We ran HSE on CoGa11Se30 (P1) and found that its calculated band gap is 0.61 eV.

We ran OFR2 on FeCo2 (P4/mmm, no. 123) and found that its calculated band gap is 0.00 eV.

When CrSi2-type NbGe2 (no spin) is calculated with r²SCAN, the calculated band gap is 0.00 eV. Measurements on NbGe2 (P6222) find a band gap of 0 eV (a metal, no gap).

We ran HSE on YTa3N6 (P21/m, no. 11) and found that its calculated band gap is 0.97 eV.